orthorhombic RuVO4 (space group #65), under uniaxial strain of +2.4% in the [001] direction by LDA => calculated band-gap energy 0.00 eV
BiGe2SbS5, 2D sheet by HSEsol => calculated band-gap energy 1.02 eV
monoclinic W2ZnMgO8 (space group #3) by RPBE => calculated band-gap energy 3.16 eV
monoclinic GaCu2ScO4 (space group #12), constrained to the ScCu2InO4 lattice by LDA => calculated band-gap energy 1.00 eV
rhombohedral SrAsFeMnO6 (space group #146) by MS2 => calculated band-gap energy 1.31 eV
rhombohedral Mg2SSe (space group #160) by HSE06@PBE => calculated band-gap energy 3.66 eV
monoclinic BiBaO3 (space group #12), [100], [010] shear strain component = +1.12% by PBE => calculated band-gap energy 0.00 eV
cubic TiZrBa2O6 (space group #225) by HSE06 => calculated band-gap energy 3.86 eV [observed: TiZrBa2O6 (alloy, Pm-3m): band gap = 3.3 eV (diffuse reflectance)]
orthorhombic Ru5PdGeSi5 (space group #25), constrained to the PdNi5GeSi5 lattice by PBE => calculated band-gap energy 0.00 eV
trigonal TiHfSi2C4 (space group #156), +3% biaxial strain in (0001), no Poisson relaxation by LDA => calculated band-gap energy 1.03 eV
hexagonal Ni5Sc (space group #191) by r²SCAN => calculated band-gap energy 0.00 eV
WMoSSe3 (space group P3m1), +1% biaxial strain in the (0001) plane by GLLB-SC => calculated band-gap energy 1.15 eV
Na2BiNbO6 (space group R3) by HSE06 => calculated band-gap energy 2.55 eV
monoclinic BiSbTe3 (space group #8) by HSE06 => calculated band-gap energy 0.40 eV
rock-salt LiCl (space group Fm-3m), +1% biaxial strain in the (001) plane by HSE06 => calculated band-gap energy 7.87 eV [observed: unstrained LiCl (Fm-3m): band gap = 9.33 eV]
Cd2SSe, 2D sheet, constrained to the Sn2SSe lattice by WC => calculated band-gap energy 0.41 eV